Crystal, Space group, Case, lab value, Theory, Calculated smallest direct gap [eV]
MgZn2O3, C2/m, -, "MgZn2O3 (alloy, P63mc): band gap = 3.99 eV (film, optical transmission)", GGA-PBEsol, 1.537
HgGeTe2, -, "sheet, +1.2% biaxial strain in its plane", -, RPBE, 0.532
sinoite (disilicon dinitride oxide), -, at 10 GPa, -, HSE06@PBE, 7.160
ordered W0.5Mo0.5S1.5Se0.5, No. 156, -3.6% uniaxial strain along [0001], -, DFT-LDA, 1.294
ordered Sn0.5Ge0.25Si0.25O2, No. 65, +1.2% uniaxial strain along [001], -, HSE06@PBE, 3.204
strontium tin oxide (Sr3SnO4), -, sheet, -, HSE06 hybrid DFT, 2.551
TaO2F (tantalum dioxyfluoride), No. 123, -0.75% uniaxial strain along [110], "unstrained TaO2F (perovskite-type with empty A site, Pm-3m): band gap = 4.1 eV (powder, diffuse reflectance)", GW (G0W0 from PBE), 3.920
CaWO4 (calcium tungsten oxide), No. 88, -, -, GGA-PBEsol, 4.035
BiScO3 (bismuth scandate), No. 140, -, -, GGA-PBEsol, 1.179
Sr-Zr-Pd-Bi compound SrZrPd2Bi2, No. 160, +0.5% uniaxial strain along [1-100], -, LAK, 0.507
h-BN, P63/mmc, -, "BN (hexagonal (h-BN), P63/mmc): smallest direct gap = 6.45 eV (film, doped, 300 K, photocurrent excitation spectroscopy)", DFT-LDA, 3.439
niobium vanadium oxide (NbVO5), No. 8, -1.2% biaxial strain in the (001) plane, -, r2SCAN meta-GGA, 2.431
cubic BTO, No. 221, -, "band gap = 3.41 eV (thermal gap from high-temperature equilibrium conductivity (above 600 C), conductivity minimum vs PO2)", DFT-LDA, 1.892
SnF2 (tin(II) fluoride), No. 225, -, -, GGA-PBEsol, 3.338
HfSSe, No. 12, -, -, PBE0@PBE, 2.073
AlSb (aluminum antimonide), -, +2% biaxial strain in the (001) plane, unstrained AlSb (F-43m): smallest direct gap = 2.22 eV, r2SCAN meta-GGA, 1.697
PdP2 (palladium diphosphide), No. 15, -, -, r2SCAN meta-GGA, 0.973
Pb3Hg3S3TeSe2, No. 157, -, -, HSE06 hybrid DFT, 1.180
Al2PAs, P3m1, -, -, PBE+D3, 1.914
KInP2S7, C2, -1.5% biaxial strain in the (010) plane, -, GGA-PBEsol, 2.080
WMoSe2Te2, P3m1, -1.5% uniaxial strain along [11-20], -, HSE06 hybrid DFT, 1.659
titania(B), -, -2% uniaxial strain along [010], "unstrained TiO2 (anatase, I41/amd): smallest direct gap = 3.98 eV (experiment quoted from earlier work)", GFN1-xTB (tight binding), 2.163
lutetium aluminum titanium oxide (LuAlTiO5), No. 38, at 6 GPa, -, AM05, 2.715
ZrTiO4, P-4m2, at 6 GPa, "ZrTiO4 (alloy, Pbcn) at ambient pressure: band gap = 3.65 eV (diffuse reflectance at room temperature)", mBJ, 3.519
CdSnO2, P4mm, -, -, r2SCAN+rVV10, 1.264
Al7As3PSb3, No. 1, on the lattice of Ga7As3PSb3, -, GGA-PBEsol, 1.462
Cd6ZnSTe6, No. 8, -, -, revPBE, 0.792
BaGeCO, No. 156, -, -, HSE06 hybrid DFT, 1.991
ordered Cd0.5Hg0.5BrI, No. 115, -, -, PBE+D3, 1.188
orthorhombic calcium chloride, No. 58, -, "band gap = 10.5 eV (single crystal, XPS and quantum yield)", GGA-PBEsol, 5.247
B1 calcium selenide, -, -1.2% uniaxial strain along [111], "unstrained CaSe (NaCl structure, Fm-3m): smallest direct gap = 4.9 eV (2 K, at X)", PBE0, 4.786
InS (indium monosulfide), -, sheet, -, GGA-PBEsol, 1.969